Simulation summary

Within r2SCAN, C2 Mo1 Ta1 (100) in Imm2, no. 44 (5.9 Å thick film) is found to have a density of states within about 0.2 eV of the Fermi energy of 0.485 states/eV per atom.
Within r2SCAN, rutile (TiO2) (-1.2% biaxial strain in the (001) plane) is found to have a calculated max. energy gap near EF of 2.202 eV and a calculated occupied-unoccupied gap of 2.202 eV. Measurements on unstrained TiO2 (rutile, P42/mnm) find a band gap of 3.05 eV (approximate).
Within PET-OMat-S+D3(BJ) (machine-learned potential), a P_As center (site 1 of 2) in Al2 As1 In2 Sb3 in Pm, no. 6 (sublattice concentration 1/4) is found to have an energy of substitution of -0.1 eV.
Within PET-OMat-S (machine-learned potential), K1 Ni2 Se2 in I4/mmm, no. 139 is found to have a volume of 20 Å^3/atom. Experiment gives it a volume of 20.49 Å³/atom (300 K, diffraction).
Ag3 As1 Ca3 P2 in P-62m, no. 189 was studied in PET-MAD-S 1.6 (machine-learned potential) (remark: without LO-TO splitting), where its highest Γ-point phonon frequency equals 259 cm⁻¹.
The (110) surface of Mn2CoNi in P4/mmm (4.0 Å film) was studied in PBEsol, where its avg. NN distance rNN equals 2.372 Å, its film thickness (nucleus to nucleus) equals 2.100 Å and its minimum nearest-neighbour distance equals 2.363 Å.
ordered Sn0.25Ge0.75 in P3m1, no. 156 was studied in optB88-vdW, where its calculated band gap equals 0.0 eV.
Ge1 Sc1 (001) in Cmcm, no. 63 (9.3 Å thick film) was studied in LDA (remark: doubtful: it includes the strain energy of another functional's geometry), where its E_surf equals 1.6 J m-2.
C1 N1 Ta1 Zr1 in P3m1, no. 156 was studied in HSE06, where its calculated band gap equals 0.0 eV.
Within HSE06@PBE, O1 Zn1 (10-10) (11.4 Å thick film) is found to have a calculated band gap of 2.5 eV. Measurements on bulk O1 Zn1 (wurtzite, P63mc) find a band gap of 3.37 eV (bulk).
Within PBE, Hf2CoPt3Si4 in Cm (remark: doubtful: it includes the strain energy of another functional's geometry) is found to have a ΔHf of -0.7 eV/atom.
A neutral V_As center (next to 4 Ga) in As2 Ga3 In1 Sb2 in P3m1, no. 156 (+1.6% biaxial strain in the (0001) plane, 32-atom supercell) was studied in LDA (remark: doubtful), where its total spin moment ms of the cell equals 0.000 μB and its largest local magnetic moment (spin contribution) equals 0.000 μB.
Within LDA, a neutral V_W center in ordered W0.5Mo0.5Se2 in P-6m2, no. 187 (supercell size: 24 atoms, reference: pure elements) (remark: doubtful: it includes the strain energy of another functional's geometry) is found to have an E_form of 4.9 eV.
A C_N center (site 2 of 2) in β-Sn3N4 (sublattice concentration 1/16) was studied in PBE, where its total spin moment ms of the cell equals 1 μB and its largest local magnetic moment (spin contribution) equals 0.495 μB.
Within PBEsol+D3(BJ), Bi2 Ca1 (001) in Cmcm, no. 63 (9.1 Å thick film) is found to have a calculated band gap of 0.0 eV. Measurements on bulk Bi2 Ca1 (Cmcm) find a band gap of 0 eV (a metal, no gap).
Au7 Cs3 Rb1 Sn2 in R3m, no. 160 was studied in PBEsol, where its volume equals 30 Å^3/atom.